Computed values

According to DFT (r2SCAN), UAuSb2 [P4/nmm] (remark: not the ground state) has a magnetic moment of 0.64 Bohr magnetons per atom. In the lab, UAuSb2 (P4/nmm) shows a saturation moment per atom of 0.2 μB (1.9 K, spontaneous magnetization).
According to hybrid DFT (HSE06), BaCu3O4 [Cmmm] (uniaxial strain ε = +0.75% along [001]) (remark: doubtful) has a magnetic moment of 0.12 Bohr magnetons per atom.
According to DFT (PBEsol), B2 MnPd [Pm-3m] (biaxially strained by -2.4% in the (001) plane) (remark: not the ground state) has a magnetic moment of 2.22 Bohr magnetons per atom.
At the DFT (PBEsol) level, Lu2Fe2O3Se2 [I4/mmm] shows a magnetic moment of 0.69 Bohr magnetons per atom.
According to HSE12, CsRb3Gd4S8 [R-3m] (on the lattice of CsRb3Gd4Se8) has a magnetic moment of 1.75 Bohr magnetons per atom.
At the EV93 level, MnBeSe2 [P-4m2] (parallel spins) shows a magnetic moment of 1.25 Bohr magnetons per atom.
According to DFT (LDA), CaMn2P2 [I4/mmm] (+1% equibiaxial strain in (001), other strain components zero) has a magnetic moment of 0.34 Bohr magnetons per atom.
According to DFT (PBEsol), Co5Ni3Ru2 [Amm2] has a magnetic moment of 0.89 Bohr magnetons per atom.
At the M06-SX level, Eu2H3Cl [P-3m1] shows a magnetic moment of 2.33 Bohr magnetons per atom.
According to DFT (PBEsol), ZrSnMoO6 [Cm] has a magnetic moment of 0.21 Bohr magnetons per atom.
According to DFT (PBEsol), a sheet of CrOCl (-0.5% uniaxial strain in its plane, at right angles to a shortest lattice vector) has a magnetic moment of 1.00 Bohr magnetons per atom.
According to DFT (PBEsol), Ag2FeCuP2O8 [P-4] (cell parameters taken from Ag2FeCuAs2O8) has a magnetic moment of 0.36 Bohr magnetons per atom.
According to SCAN+rVV10, LaMnP2 [R-3m] has a magnetic moment of 0.87 Bohr magnetons per atom.
At the mBEEF level, LaMnSbO6 [P312] (+2% equibiaxial strain in (0001), other strain components zero) shows a magnetic moment of 0.33 Bohr magnetons per atom.
At the mBEEF level, MnPt7 [I4/mmm] shows a magnetic moment of 0.00 Bohr magnetons per atom.
According to DFT (PBEsol), KSmSe2 [R-3m] (uniaxial strain ε = +2% along [11-20]) has a magnetic moment of 1.25 Bohr magnetons per atom.
According to HSEsol, GdIn4 [P2_1/m] has a magnetic moment of 1.46 Bohr magnetons per atom.
At the r2SCAN+rVV10 level, Ni2Cu3Ag3Al2 [Pm] shows a magnetic moment of 0.09 Bohr magnetons per atom.
According to hybrid DFT (HSE06), Fe3Ni [P2/m] has a magnetic moment of 2.34 Bohr magnetons per atom.
At the DFT (r2SCAN) level, Co2Pt2Cu3 [C2/m] (+1.5% biaxial strain in the (001) plane) shows a magnetic moment of 0.62 Bohr magnetons per atom.
According to DFT (r2SCAN), Fe6Pt3PdNi2 [P4/mmm] has a magnetic moment of 1.78 Bohr magnetons per atom.
At the v2-sregTM level, BaMnAs [P4/nmm] shows a magnetic moment of 0.63 Bohr magnetons per atom.
At the DFT (PBEsol) level, FeNiB2 [Imma] shows a magnetic moment of 0.18 Bohr magnetons per atom.
According to HISS, VMnAl2 [P4/mmm] (+3% equibiaxial strain in (001), other strain components zero) has a magnetic moment of 1.01 Bohr magnetons per atom.